AsBiCa2Mg (Cmc21) by PET-OMAD-S+D3(BJ) (machine-learned potential) → Debye temperature from elastic constants 262.8 K
SrCaScAgTe4 (P2/m) by r²SCAN → Debye temperature from elastic constants 213.6 K
Cu8Pt3 (C2/m) by PET-OMat-S (machine-learned potential) → Debye temperature from elastic constants 288.4 K
HfNbZr3 (P-1) by GGA-PBEsol → Debye temperature from elastic constants 223.2 K
BaInZn (C2/m) by GGA-PBEsol → Debye temperature from elastic constants 177.4 K
CoNi2Pt2Pd (I-4m2) by PET-OMat-S (machine-learned potential) → Debye temperature from elastic constants 327.9 K
RuSiTa (P21/m) by GGA-PBEsol → Debye temperature from elastic constants 398.6 K; vs lab value: RuSiTa (orthorhombic TiFeSi type, Ima2): Debye temperature = 296 K (ceramic, calorimetric, low-temperature specific heat)
IrRh2Pt (P4/mmm) by GGA-PBEsol → Debye temperature from elastic constants 426.2 K
CSi (P42/mnm) by GGA-PBEsol → Debye temperature from elastic constants 1017 K; vs lab value: CSi (3C, F-43m): Debye temperature = 1200 K
Ge2Sc2Se5 (Cm) by GGA-PBEsol → Debye temperature from elastic constants 304.0 K
Ba2GeO2Te2 (P21/m) by GGA-PBEsol → Debye temperature from elastic constants 211.6 K
N2Zr3 (Immm) by GGA-PBEsol → Debye temperature from elastic constants 552.1 K